We ran PET-MAD-S 1.6 (machine-learned potential) on ordered Sn₁.₅Ge₁.₅N₄ in Pm, no. 6 (remark: without LO-TO splitting) and found that its top zone-centre optical mode is 869 cm⁻¹.

We ran r2SCAN meta-GGA on Sb2TiAlO6 in Pmm2 (on the lattice of Sb2TiFeO6) and found that its magnetic moment is 0.08 Bohr magnetons per atom.

When Ti₂Si₃C₃Sn₂ in R3m, no. 160 is calculated with rev-vdW-DF2, the enthalpy of formation is 0.25 eV/atom.

We ran PBE+D3(BJ) on TiCl₃ in P3̄1m, no. 162 (at the lattice parameters of ZrCl₃) and found that its computed band gap Eg is 0.00 eV.

We ran DFT (PBE) on RbKSn₂O₃ in R3̄m, no. 166 and found that its volume per atom is 23.9 Å3/atom.

When rutile SnO2 in P42/mnm (+1.6% uniaxial strain along [001], other dimensions held) is calculated with rigid-ion Morse (force field), the E_strained − E_unstrained is 3.914 meV atom⁻¹ and the axial stress under uniaxial loading (tensile positive) is 6.447 GPa.

When VWSSe₃ in P3m1, no. 156 (at the lattice parameters of TaWSSe₃) is calculated with PBE+D3(BJ), the magnetic moment is 0.15 Bohr magnetons per atom.

When B2 PtMn in Pm-3m is calculated with WC (remark: not the ground state), the magnetic moment is 2.22 Bohr magnetons per atom.

In experiments on unstrained Sn (I41/amd), the volume is 27.05 Å³/atom (diffraction). When Sn in Ia3̄, no. 206 (-2% uniaxial strain parallel to [001]) is calculated with DFT (PBEsol), the volume per atom is 31.2 Å3/atom.

We ran BLYP on a sheet of GeSSe (on the lattice of SnSSe) (remark: doubtful) and found that its EA is 5.56 eV.

When a sheet of BiSbSeTe2 is calculated with HSE06@PBE (remark: doubtful), the EA is 4.30 eV.

When AlBN₂ in Pmmn, no. 59 (under 6 GPa pressure) is calculated with HSEsol, the computed band gap Eg is 4.40 eV.

We ran SevenNet-l3i5 (machine-learned potential) on In₆As₂PSb₃ in P31m, no. 157 and found that its volume per atom is 32.5 Å3/atom.

When InGa2AlO6 in Cm is calculated with DFT (PBEsol), the conduction-band effective mass is 0.24 mₑ.

We ran DFT (PBE) on Sc₂In₂AlBN₆ in Cm, no. 8 and found that its ρ_calc is 4.926 g/cm^3, its average nearest-neighbor distance ⟨dNN⟩ is 1.862 Å, its lattice parameter along the a axis is 5.774 Å, its cell length b is 10.15 Å, its cell parameter along the c axis is 10.15 Å and its interaxial angle β in the conventional cell is 90.34 degrees.

When a free-standing 2D crystal of InOCl is calculated with DFT (PBE), the EA is 5.17 eV.

When ScLuO₃ in P3m1, no. 156 is calculated with DFT (PBE), the volume per atom is 11.9 Å3/atom.

We ran r2SCAN meta-GGA on InPO4 in P3121 (remark: doubtful) and found that its hole effective mass (harmonic mean over directions) is 6.250 mₑ.

In the lab, MoN (P63mc) shows a band gap of 0 eV (hexagonal, ordered, a metal, no gap). When delta-MoN in P6₃mc, no. 186 is calculated with vdW-DF-cx, the computed band gap Eg is 0.00 eV.

Experimentally, Ge0.2Si0.8 (alloy, amorphous) has an optical gap of 1.62 eV (film, hydrogenated (a-Si1-xGex:H), glow discharge). When ordered Ge₀.₂Si₀.₈ in R3̄m, no. 166 ((0001) plane strained biaxially by -1.5%) is calculated with DFT (PBE), the computed band gap Eg is 0.43 eV.

We ran vdW-DF-cx on wurtzite CuI (remark: doubtful: it includes the strain energy of another functional's geometry) and found that its ΔE relative to the ZB phase is 2.67 meV atom⁻¹.

We ran PET-OMat-S (machine-learned potential) on ordered ZrSi₀.₅Ge₀.₅ in Pmn2₁, no. 31 ((001) plane strained biaxially by -1%) and found that its volume per atom is 18.1 Å3/atom.

When ordered Mg₀.₅Cd₀.₅Te in P3m1, no. 156 ((0001) plane strained biaxially by +1.5%) is calculated with DFT (PBEsol) (remark: without LO-TO splitting), the top zone-centre optical mode is 238 cm⁻¹.

When Na₄Au₃ in Cmmm, no. 65 ((001) plane strained biaxially by -0.5%) is calculated with MACE-MPA-0 (machine-learned potential), the E_strained − E_unstrained is 0.153 meV atom⁻¹ and the mean in-plane normal stress in the tension-positive convention is -0.218 GPa.